DFT results

Calculations on Zr3S2Se2Te2 (P3m1) with r2SCAN+D3(BJ) yield a lowest zone-center optical phonon frequency (negative if imaginary) of 19.51 cm-1.
Calculations on B3 magnesium telluride with DFT-PBEsol yield a volume of 33.4 Å³ per atom. In experiments on MgTe (P63mc), the volume is 32.42 Å³/atom (diffraction).
Calculations on half-Heusler lithium zinc phosphide with DFT-HSE06 yield a computed lowest direct band-gap energy E<sub>dir</sub> of 2.509 eV.
Calculations on tetrafluorogermane (I-43m) (at 1 gigapascals) with DFT (LDA) yield a lowest zone-center optical phonon frequency (negative if imaginary) of 152.8 cm-1.
Calculations on ZnRuZr (P-62m) with DFT-PBEsol yield a K<sub>0</sub> of 162 GPa.
With PET-OMAD-S (machine-learned potential), we obtain for ordered BaTa<sub>0.5</sub>Nb<sub>0.5</sub>O<sub>3</sub> (Fm-3m) a polycrystalline shear modulus in the Voigt-Reuss-Hill approximation of 92.99 GPa, a VRH-averaged elastic modulus E of 238.6 GPa, a largest normal-mode wavenumber at the simulation cell's Brillouin-zone center of 743.7 cm-1, an E<sub>mix</sub> (ref. BaNbO<sub>3</sub> and BaTaO<sub>3</sub>, both Pm-3m) of -6.911 meV/atom, a Poisson's ratio (Voigt–Reuss–Hill average) of 0.283 and a polycrystalline P-wave velocity of 6.242 km/s.
Calculations on NbHfC<sub>2</sub> (R-3m) with DFT-r2SCAN yield a density of states within about 0.2 eV of the Fermi energy of 0.307 states/eV per atom, an average Fermi velocity of 6.640 10⁵ m/s, an isotropically averaged Drude plasma energy of 5.820 eV, a bare in-plane plasma frequency ω<sub>p</sub>,ab of 5.745 eV, a c-axis Drude plasma frequency of 5.968 eV and a direction-averaged ρλ of 10.72 10⁻¹⁶ Ω m².
With DFT-HSE06, we obtain for Al<sub>3</sub>CuRu<sub>2</sub> (Cmmm) a volume of 13.1 Å³ per atom.
Calculations on Heusler Co<sub>2</sub>MnSi (+1% biaxial strain parallel to (001)) with DFT-HSE06 (remark: without LO-TO splitting) yield a maximum zone-center phonon frequency (no LO-TO splitting) of 310 cm-1.
With MS-PBEl, we obtain for BaLi<sub>2</sub>AsP (I4mm) a heat of formation of -0.91 eV atom⁻¹.
With DFT-HSE06, we obtain for RuCd2 (P4/mmm) (on the lattice of RuIn2) (remark: doubtful: the cells may be in different spin or electronic states, so their differences needn't come from the stated change) a density of states within about 0.2 eV of the Fermi energy of 0.558 states/eV per atom and an average Fermi velocity of 3.607 10⁵ m/s.
With DFT-PBEsol, we obtain for ordered Ba<sub>0.75</sub>Sr<sub>0.25</sub>O<sub>2</sub> (Imm2) (remark: doubtful) a lattice parameter c of 7.927 Å.